At the r²SCAN+D3(BJ)-ATM level, C10H6Te2 (P-1) (at 0.5 GPa) shows an average volume per atom of 12.2 Å^3/atom. When C10H6Te2 (P-1) at ambient pressure is measured, the volume is 13.11 Å³/atom (298 K, diffraction).